First-principles data

Q: What does DFT-HSE06 give for a neutral potassium interstitial in KRb₄H₅ in R3̄m (40-site supercell)?
A: The calculated widest gap near the Fermi level is 3.845 eV and the calculated gap between filled and empty levels is 0.000 eV.

Task: estimate the DFT-PBEsol result for lithium hydrogen selenide in Cc.
Answer: calculated widest gap near the Fermi level 2.607 eV and calculated gap between filled and empty levels 2.607 eV

Task: estimate the DFT-PBEsol result for a chlorine-for-fluorine substitution in RaFAt in P4/nmm (on 1 of 8 sublattice sites).
Answer: calculated widest gap near the Fermi level 2.970 eV and calculated gap between filled and empty levels 2.970 eV

Q: What does DFT-r2SCAN give for a neutral Zn-on-Te antisite in Zn4Se3Te in Amm2 (32-atom cell)?
A: The calculated widest gap near the Fermi level is 0.640 eV and the calculated gap between filled and empty levels is 0.000 eV.

Q: What does DFT-HSE06 give for famatinite-type InGa3P4 in I-42m?
A: The calculated widest gap near the Fermi level is 2.265 eV and the calculated gap between filled and empty levels is 2.265 eV.

In the lab, undoped ZnSe0.5Te0.5 (alloy, F-43m) shows a band gap of 2.12 eV.
Q: What does LAK give for a neutral vacant selenium site (site 2 of 2) in Zn₂SeTe in Pmm2 (24-site supercell)?
A: The calculated widest gap near the Fermi level is 1.419 eV and the calculated gap between filled and empty levels is 1.419 eV.

Q: What does DFT-HSE06 give for a bismuth-for-tin substitution in Ti₃SnO₇ in P2₁/m (on 1 of 4 sublattice sites)?
A: The calculated widest gap near the Fermi level is 2.150 eV and the calculated gap between filled and empty levels is 0.000 eV.

Q: What does DFT-PBEsol give for a bismuth-for-antimony substitution in Sn₂Zn₂P₃Sb in C2 (on 1 of 4 sublattice sites)?
A: The calculated widest gap near the Fermi level is 0.211 eV and the calculated gap between filled and empty levels is 0.211 eV.

Q: What does MS1 give for Ag substituting for Cu in Mg2CuInS4 in I-42m (1 in 4)?
A: The calculated widest gap near the Fermi level is 1.549 eV and the calculated gap between filled and empty levels is 1.549 eV.

Task: estimate the DFT-PBEsol result for a palladium-for-copper substitution in stannite-type CdCu₂SiTe₄ (on 1 of 8 sublattice sites).
Answer: calculated widest gap near the Fermi level 0.215 eV and calculated gap between filled and empty levels 0.000 eV

In the lab, Zn0.75Mg0.25S (alloy, P63mc) shows a band gap of 3.95 eV (film, 300 K, optical transmission).
Q: What does DD-RSH-CAM+SOC give for Cd substituting for Zn in MgZn3S4 in P-43m (1 in 12)?
A: The calculated widest gap near the Fermi level is 4.148 eV and the calculated gap between filled and empty levels is 4.148 eV.

Q: What does DFT-HSE06 give for VKCl₆ in F4̄3m?
A: The calculated widest gap near the Fermi level is 1.839 eV and the calculated gap between filled and empty levels is 1.839 eV.

Task: estimate the DD-r2SCANH result for a neutral vacant fluorine site (site 5 of 6) in HgTl₂CaF₆ in P1 (30-site supercell) (remark: doubtful).
Answer: calculated widest gap near the Fermi level 2.607 eV

Q: What does DFT-PBEsol give for a gold-for-beryllium substitution in Be₂LiNaP₂ in P3̄m1 (on 1 of 8 sublattice sites)?
A: The calculated widest gap near the Fermi level is 0.600 eV and the calculated gap between filled and empty levels is 0.000 eV.

Q: What does DFT-HSE06 give for a selenium-for-silicon substitution in pyrite-type SiN₂ (on 1 of 16 sublattice sites)?
A: The calculated widest gap near the Fermi level is 3.245 eV and the calculated gap between filled and empty levels is 3.245 eV.

Task: estimate the HSE06+D3(BJ) result for MoWSSe₃ in P6̄m2.
Answer: calculated widest gap near the Fermi level 1.092 eV and calculated gap between filled and empty levels 1.092 eV

As measured, Cu2SrO2 (I41/amd) has a band gap of 3.3 eV.
Task: estimate the DFT-HSE06 result for Cu₂SrO₂ in I4₁/amd.
Answer: calculated widest gap near the Fermi level 3.231 eV and calculated gap between filled and empty levels 3.231 eV

Q: What does HSE12s give for SnCdK₂ in Cmcm?
A: The calculated widest gap near the Fermi level is 0.238 eV and the calculated gap between filled and empty levels is 0.238 eV.

Task: estimate the DFT-HSE06 result for a neutral vacant oxygen site (site 3 of 4) in Al₂Si₂O₇ in P2₁/c (44-site supercell).
Answer: calculated widest gap near the Fermi level 6.270 eV and calculated gap between filled and empty levels 6.270 eV

Task: estimate the GW (G0W0 from r2SCAN) result for an antimony-for-bismuth substitution in BiSc₂LiO₆ in R3 (x_Sb = 25%).
Answer: calculated widest gap near the Fermi level 4.305 eV and calculated gap between filled and empty levels 4.305 eV

Q: What does PBEsol0 give for a chlorine-for-oxygen substitution (6-fold site) in Ru₂LaBa₃O₉ in P6₃/mmc (on 1 of 18 sublattice sites) (remark: doubtful)?
A: The calculated widest gap near the Fermi level is 1.247 eV and the calculated gap between filled and empty levels is 1.247 eV.

Q: What does DFT-HSE06 give for a phosphorus-for-tin substitution in cadmium stannate in Pbam (on 1 of 4 sublattice sites)?
A: The calculated widest gap near the Fermi level is 1.606 eV and the calculated gap between filled and empty levels is 0.000 eV.

Task: estimate the HSE06+D3(BJ) result for Hf2TiSSe5 in Cm.
Answer: calculated widest gap near the Fermi level 0.726 eV and calculated gap between filled and empty levels 0.726 eV

Q: What does DFT (LDA) give for a neutral vacant cesium site in Hg₃Cs₂I₈ in Cm (26-site supercell)?
A: The calculated widest gap near the Fermi level is 1.632 eV and the calculated gap between filled and empty levels is 0.000 eV.